Q: What does DFT-r2SCAN give for ordered BaCoSi$_{0.25}$Ge$_{0.75}$ (I4mm) ((001) plane strained biaxially by +0.5%)?
A: The V/N is 27.1 A^3/atom.

Q: What does DFT-r2SCAN give for Nb$_{10}$Si$_{6}$C (P-31m)?
A: The V/N is 15.3 A^3/atom.

Task: estimate the SevenNet-0 (machine-learned potential) result for AgIn2F7 (R-3m).
Answer: V/N 14.0 A^3/atom

Task: estimate the DFT-HSE06 result for Cu$_{21}$Ir$_{2}$Ni (P2/m).
Answer: V/N 12.1 A^3/atom

Task: estimate the DFT-PBEsol result for V8CrW3 (C2/m).
Answer: V/N 13.5 A^3/atom

Task: estimate the DFT-r2SCAN result for Al4B3As7 (Imm2).
Answer: V/N 18.7 A^3/atom

Q: What does DFT-HSE06 give for HfTe (P-6m2)?
A: The V/N is 23.2 A^3/atom.

Q: What does PET-OMAD-S (machine-learned potential) give for AlCuSe$_{2}$ (Fdd2)?
A: The V/N is 21.3 A^3/atom.
When AlCuSe2 (I-42d) is measured, the volume is 21.54 Å³/atom (diffraction).

Task: estimate the DFT-r2SCAN result for InLuSr$_{2}$Te$_{4}$ (P2/m).
Answer: V/N 34.9 A^3/atom

Q: What does optB88-vdW give for AlCuTi$_{2}$ (Pmmm) ((001) plane strained biaxially by +3%)?
A: The V/N is 15.8 A^3/atom.

Task: estimate the DFT-PBEsol result for perovskite VScO$_{3}$ (+0.5% axial strain in the [010] direction).
Answer: V/N 10.0 A^3/atom

Task: estimate the DFT-r2SCAN result for SnO$_{2}$ (Fd-3m).
Answer: V/N 14.9 A^3/atom
In the lab, SnO2 (P42/mnm) shows a volume of 11.92 Å³/atom (diffraction).

Task: estimate the PET-MAD-S 1.6 (machine-learned potential) result for TaSiC$_{2}$ (P-4m2).
Answer: V/N 12.2 A^3/atom

Task: estimate the MACE-MPA-0 (machine-learned potential) result for Al$_{4}$Cu$_{2}$AgIr (P3m1) (-1.6% axial strain in the [0001] direction).
Answer: V/N 15.2 A^3/atom

Task: estimate the DFT-PBEsol result for ordered Mg$_{0.5}$Cd$_{0.5}$Te$_{0.25}$Se$_{0.75}$ (P1).
Answer: V/N 28.6 A^3/atom

Q: What does DFT-r2SCAN give for ordered GaTe$_{0.5}$S$_{0.5}$ (P4/mmm) (at a pressure of 1 GPa)?
A: The V/N is 21.4 A^3/atom.

Q: What does MS1 give for LaO$_{2}$ (P4$_{2}$/mnm)?
A: The V/N is 16.5 A^3/atom.

Q: What does SevenNet-l3i5 (machine-learned potential) give for Cd4MnPd5 (P4/mmm) (remark: not the ground state)?
A: The V/N is 17.2 A^3/atom.

Task: estimate the HSE06+D3 result for CdMg$_{2}$Br$_{6}$ (C2/m).
Answer: V/N 28.4 A^3/atom

Task: estimate the DFT (LDA) result for SiCl2F3I (Cmce) (remark: doubtful: it relaxed to a cell whose proportions differ from the given one's by over 8%).
Answer: V/N 19.2 A^3/atom

Task: estimate the DFT-PBEsol result for MgZn4STe4 (I-4m2) (+3% uniaxial strain along [110]).
Answer: V/N 27.2 A^3/atom

Task: estimate the DFT-r2SCAN result for KB2AsO6 (R-3).
Answer: V/N 11.5 A^3/atom

Task: estimate the DFT-r2SCAN result for H-phase AlTi$_{2}$C ((10-10) plane strained biaxially by +3%).
Answer: V/N 14.5 A^3/atom

Q: What does DFT-PBEsol give for Si5Ge6C (P3m1) (+0.75% uniaxial strain along [0001])?
A: The V/N is 20.0 A^3/atom.